formula  symmetry  system  experimental value  method  remark  result
hexagonal Bi3AuGa2  P6/mmm, no. 191  -  -  DFT (PBE)  -  volume per atom 26.6 Å^3/atom
orthorhombic Ti2N2O  Cmc2_1, no. 36  +2.4% shear strain between [100] and [001]  -  DFT (LDA)  -  electron effective mass m* 0.93 m0
monoclinic SnCdO2  P2_1/m, no. 11  at 8 GPa  -  DFT (r2SCAN)  doubtful: the gap is so narrow that the bands may be inverted  electron effective mass m* 0.30 m0
tetragonal VInSrO4  I4mm, no. 107  at 2.5 GPa  -  DFT (r2SCAN)  doubtful: a missing or small moment may come from starting with too little spin, or none  density of states within about 0.2 eV of the Fermi energy 0.279 states/eV per atom
tetragonal CsGeBrCl2  P4/mmm, no. 123  -  -  PET-OMat-S (machine-learned potential)  -  volume per atom 32.2 Å^3/atom
orthorhombic GeWO5  Amm2, no. 38  -  -  PET-OMat-S (machine-learned potential)  -  lowest zone-center optical phonon frequency (negative if imaginary) 83.19 1/cm
orthorhombic InScYN3  Imm2, no. 44  -  -  MACE-MPA-0+D3(BJ) (machine-learned potential)  -  bulk modulus 184 GPa
monoclinic Cd4S2SeTe  Pm, no. 6  -  -  HSE06@PBE  -  calculated minimum vertical band gap 1.065 eV
Mg2Pb  Fm-3m  -  volume 26.62 Å³/atom (diffraction)  r2SCAN+SOC  -  volume per atom 26.4 Å^3/atom
tetragonal ZnSr2N2  I4/mmm, no. 139  +2% biaxial strain in the (001) plane, other dimensions held  -  PET-MAD-S 1.6 (machine-learned potential)  -  lowest zone-center optical phonon frequency (negative if imaginary) 119.0 1/cm
rhombohedral NiBaSe2  R-3m, no. 166  +1% biaxial strain in the (0001) plane  -  DFT (PBEsol)  -  highest spin magnetic moment among all atomic sites 1.114 μB; strain energy per atom 1.229 meV/atom; mean in-plane normal stress in the tension-positive convention 0.870 GPa
trigonal GeSnC2  P3m1, no. 156  -  -  rev-vdW-DF2  -  ρ_calc 6.527 g/cm3; average nearest-neighbor distance 2.029 angstrom; lattice parameter a 3.364 angstrom; c lattice constant 5.590 angstrom; average distance from the Sn site to its 3 nearest neighbors 2.126 angstrom
rhombohedral YKS2  R-3m, no. 166  -  -  DFT (PBE)  -  lowest zone-center optical phonon frequency (negative if imaginary) 99.39 1/cm; ε_∞ (isotropic average) 4.783; directionally averaged long-wavelength refractive index 2.187; birefringence Δn (n_e − n_o) -0.284
monoclinic ZrNi2GeN4  Cm, no. 8  -  -  DFT (PBEsol)  -  average distance from the Ni site to its 3 nearest neighbors 1.850 angstrom
InBi2SbTe6  -  two-dimensional structure  -  DFT (PBEsol)  -  hole eff. mass (directional harmonic avg.) 0.293 m0
W4S7Te  Cm  +0.8% uniaxial strain along [100]  -  vdW-DF2  -  calculated minimum vertical band gap 1.594 eV